Simulation summary

trigonal Te (P3121), +1% biaxial strain in the (0001) plane; PBE+D3(BJ) (remark: without LO-TO splitting); highest phonon wavenumber at q = 0 (without LO–TO splitting) 128 cm-1 [experiment: unstrained Te (P3221): highest zone-centre phonon 142 cm⁻¹ (Raman)]
anti-CdCl2-type Cs2O, -3.6% biaxial strain in (0001), no Poisson relaxation; HSE06@PBE; calculated lowest direct band-gap energy E_dir 3.185 eV [experiment: unstrained Cs2O (R-3m): smallest direct gap 2.2 eV (powder, 4.2 K, optical absorption)]